Simulation summary

formula  symmetry  case  measured  method  remark  result
C1 Ge5 Pb4  No. 160  -  -  PBEsol  -  calculated density 7.243 g/cm^3; mean distance to the closest neighbouring atom 2.464 angstrom; lattice parameter along the a axis 4.238 angstrom; c 53.24 angstrom; mean bond length between the Pb site and its 4 nearest neighbours 2.735 angstrom
Cd3Mg4S4Se3  R3m  -1.2% biaxial strain in the (11-20) plane  -  LDA  -  harmonic average of the effective mass of holes over crystal directions 0.446 m₀
Ca₂CdCrO₅ (calcium cadmium chromium oxide)  No. 9  -  -  r2SCAN  -  largest on-site spin moment 1.990 μB
alpha-cristobalite silicon dioxide  -  -  formation enthalpy -909.5 kJ/mol (α-cristobalite, 298 K)  AM05  doubtful: it includes the strain energy of another functional's geometry  ΔEf -2.63 eV per atom
CaGdCuO4  I4mm  on the lattice of SrGdCuO4  -  PBEsol  -  net magnetic moment μ 1.00 Bohr magnetons per atom
Ge2 Mg1 O6 Zn1  No. 146  under uniaxial strain of -2.4% in the [11-20] direction, other dimensions fixed  -  SevenNet-l3i5 (machine-learned potential)  -  energy difference ΔE with respect to the unstrained lattice 6.027 meV/atom; longitudinal stress in uniaxial tension (+) or compression (−) -7.990 GPa
Cs₂KVF₆ (cesium potassium vanadium fluoride)  No. 166  -  -  PBE+U  -  lattice parameter along the a axis 6.515 angstrom; c 16.04 angstrom
C2 Si1 Ta1  No. 156  -  -  SevenNet-0 (machine-learned potential)  -  ΔEf -0.16 eV per atom
Co-Cu compound CoCu  No. 187  +2% [11-20] uniaxial strain  -  CHGNet 0.3.0 (machine-learned potential)  -  energy difference ΔE with respect to the unstrained lattice 1.215 meV/atom; longitudinal stress in uniaxial tension (+) or compression (−) 1.776 GPa
C3 Hf4 N1  No. 221  +2.4% isotropic strain within the (001) plane  -  WC  -  calculated energy band gap 0.00 eV
ZrSnO₄ (zirconium tin oxide)  No. 5  +1.5% isotropic strain within the (001) plane  -  r2SCAN  -  lattice parameter along the a axis 10.67 angstrom; b lattice parameter 5.816 angstrom; c 9.846 angstrom; calculated density 2.982 g/cm^3; mean distance to the closest neighbouring atom 1.945 angstrom; minimum distance from Zr to its nearest neighbors 1.953 angstrom
S1 Te2 Zr3  No. 155  +0.8% isotropic strain within the (0001) plane  -  PET-OMat-S (machine-learned potential)  -  energy difference ΔE with respect to the unstrained lattice 1.363 meV/atom; mean in-plane stress σ∥ (positive = tensile) 1.188 GPa
VIr₂NbO₈ (vanadium iridium niobium oxide)  No. 6  -  -  PET-OMat-S (machine-learned potential)  -  lowest optical phonon frequency at Γ (imaginary shown as negative) -84.49 cm^-1
indium monotelluride (InTe)  No. 160  -  InTe (Fm-3m): volume 29.22 Å³/atom (diffraction)  LDA  -  cell volume per atom 34.2 Å³ per atom
HfTi3Si8  C222  -1.2% biaxial strain in the (001) plane  -  PET-MAD-S 1.6 (machine-learned potential)  -  energy difference ΔE with respect to the unstrained lattice 5.110 meV/atom; mean in-plane stress σ∥ (positive = tensile) -4.862 GPa
cubic double perovskite barium magnesium tungstate  -  +1.6% isotropic strain within the (001) plane  unstrained Ba2MgWO6 (Fm-3m): highest zone-centre phonon 812 cm⁻¹ (powder, Raman)  PBEsol  without LO-TO splitting  maximum zone-center phonon frequency (no LO-TO splitting) 797 cm^-1
B2 YAu  -  -  -  PET-OMAD-S (machine-learned potential)  -  bulk elastic modulus 89 GPa
W-Nb compound WNb₃  No. 10  -  -  PBEsol  -  lowest optical phonon frequency at Γ (imaginary shown as negative) 136.8 cm^-1
moissanite-6H (silicon carbide)  -  -  SiC (3C, F-43m): smallest direct gap 6.0 eV (298 K)  PBE0@PBE  -  calculated min. direct gap 4.835 eV
beta-tin  -  (001) biaxial strain, ε∥ = +3%, ε⊥ = 0  -  GFN1-xTB (tight binding)  -  energy difference ΔE with respect to the unstrained lattice 31.19 meV/atom; mean in-plane stress σ∥ (positive = tensile) 6.805 GPa
TiNbNi4Al2  P4/mmm  on the lattice of TiNbRu4Al2  -  AM05  -  mean density of states in a window of roughly ±0.2 eV centred on EF 0.885 states/eV per atom
half-Heusler TiPtGe  F-43m  +2.4% uniaxial strain along [001]  -  PBEsol  -  lowest optical phonon frequency at Γ (imaginary shown as negative) 193.8 cm^-1
B2 TiFe  -  -  volume 13.18 Å³/atom (diffraction)  MACE-MPA-0 (machine-learned potential)  -  cell volume per atom 12.9 Å³ per atom
ordered Ga₀.₅In₀.₅N  No. 115  pressure: 1.5 GPa  Ga0.5In0.5N (alloy, wurtzite, P63mc): band gap 1.75 eV (film, 295 K, optical absorption)  HSE06  -  calculated energy band gap 1.41 eV
InGa₃Al₂N₆ (indium gallium aluminum nitride)  No. 8  +1% isotropic strain within the (001) plane  -  PBE  -  longest In–neighbour distance in the first coordination sphere 2.160 angstrom; strain along the (001) plane normal -0.733 %
C1 N1 Ta1 Ti1  No. 160  -  -  SevenNet-l3i5 (machine-learned potential)  -  cell volume per atom 10.5 Å³ per atom
Sc2ZrGeO7  Cmc21  -  -  PBE  doubtful  harmonic average of the effective mass of holes over crystal directions 2.159 m₀
cubic BTO  -  -0.8% isotropic strain within the (001) plane  unstrained BaTiO3 (P4mm): electron mass 6.5 m_e  PBEsol  -  electron effective mass 0.56 m₀
rhombohedral LAO  -  keeping the YAlO₃ lattice  -  PBEsol  -  mean distance to the closest neighbouring atom 1.977 angstrom; mean bond length between the La site and its 3 nearest neighbours 2.483 angstrom
Cu-Ni-Sn compound Cu₅NiSn₂  No. 6  +0.8% [001] uniaxial strain  -  PBEsol  -  calculated energy band gap 0.00 eV
ordered Hf₀.₅Zr₀.₅N  No. 123  -2% isotropic strain within the (001) plane  -  PBEsol  without LO-TO splitting  maximum zone-center phonon frequency (no LO-TO splitting) 576 cm^-1
Co2Ag3Cu11  P3m1  -2.4% uniaxial strain along [0001], other dimensions held  -  LDA  -  mean density of states in a window of roughly ±0.4 eV centred on EF 0.505 states/eV per atom; spin polarization ratio near the Fermi energy -36.62 %; largest on-site spin moment 1.481 μB; energy difference ΔE with respect to the unstrained lattice 6.962 meV/atom; longitudinal stress in uniaxial tension (+) or compression (−) -7.769 GPa